According to r2SCAN, K2Ba2W3O12 [P1] has a volume per atom of 20.6 Å^3/atom.

According to r²SCAN+U, KMnWF6 [P4mm] has a calculated direct band gap of 3.62 eV.

At the r2SCAN level, Ca3La3Sb4 [P4/nmm] shows a volume per atom of 33.2 Å^3/atom.

According to r2SCAN, NaMnS2 [I-42d] has a magnetic moment of 0.00 μB per atom.

At the r2SCAN level, LaAuSb [P63/mmc] shows an enthalpy of formation of -1.11 eV per atom.

At the r²SCAN+rVV10 level, K2PdBr6 [Fm-3m] shows a volume per atom of 29.3 Å^3/atom.

At the a learned potential, which relaxed it where DFT didn't level, ZrCl2 [Immm] shows a MLIP-relaxed volume of 22.44 Å^3/atom, a formation energy (MLIP relaxation, no DFT) of -1.726 eV per atom and a ML-predicted energy above hull at the ML-relaxed geometry of 202 meV atom⁻¹.

At the r2SCAN level, BaFe3GaS7 [P1] shows an enthalpy of formation of -0.91 eV per atom.

At the r2SCAN level, AuInSn [F-43m] shows an incompressibility of 73 GPa.

At the r2SCAN level, gamma-Ag2WO4 [Fd-3m] shows a volume per atom of 14.6 Å^3/atom.

At the r²SCAN+D4 level, CdZn(OH)4 [Pc] shows a volume per atom of 8.9 Å^3/atom.

According to DD-r²SCANH with spin-orbit coupling, Cs2SiF6 [P-3m1] has a calculated band gap Eg of 13.13 eV.

According to r2SCAN, LiNi2Al [Fm-3m] has a theoretical density of 5.64 g cm⁻³, an energy relative to the most stable decomposition products of 20 meV atom⁻¹, an energy of cohesion of 3.98 eV per atom and a N(EF) of 0.34 per eV per atom.

At the r²SCAN+rVV10 level, LiAg5I6 [P3m1] shows an enthalpy of formation of -0.44 eV per atom.

According to r²SCAN+rVV10, Li3I2Cl [I-4m2] has a volume per atom of 27.5 Å^3/atom.

At the r2SCAN level, RbRh2Ge2 [I4/mmm] shows a theoretical density of 6.34 g cm⁻³, an energy of cohesion of 4.35 eV per atom and a N(EF) of 0.40 per eV per atom.

According to an estimate of Ce³⁺'s light (PBEsol ΔSCF and a learned potential's force constants), calcite LuBO3 [R-3c] has an estimated Stokes shift for trivalent cerium of 0.13 eV and an estimated bandwidth of each component of the Ce³⁺ emission doublet at room temperature of 159 meV.

At the r²SCAN+rVV10 fit to orders, Monte Carlo level, MgCrSiO4 [Imma] (transition: Néel) shows an antiferromagnetic ordering temperature T_N by total-energy mapping of 170 K.

At the PBE level, Ba3PbS [R-3] shows a theoretical density of 4.66 g cm⁻³, an energy relative to the most stable decomposition products of 170 meV atom⁻¹, an energy of cohesion of 3.35 eV per atom and a N(EF) of 0.25 per eV per atom.

According to PBEsol+DMFT at 600 K with U = 7.5 eV, rutile VO2 [P42/mnm] (u: 7.5, double counting: following, kelvin: 600) has a DMFT magnetic-ion character of the band-edge states (lesser of the two edge values, 0 if there is no gap or a broad band defines it) of 0.0 %.

According to r2SCAN, Re5BC2 [P3m1] has a magnetic moment of 0.00 μB per atom.

According to HSE06, Ni3O4 [Cmmm] has an enthalpy of formation of -1.20 eV per atom.

At the r2SCAN level, Er2MgGe2 [P4/mbm] shows a −ΔE_rxn for O2 uptake of 11.04 eV per molecule and a first-step gravimetric O2 capacity of 3.2 %.

According to r²SCAN+U, MnFe2TiO6 [R3] has a maximum on-site magnetic moment of 4.10 Bohr magnetons, a μ_0M_s of 0.56 T and an E(lowest non-FM order) − E(FM) of -142 meV per magnetic atom.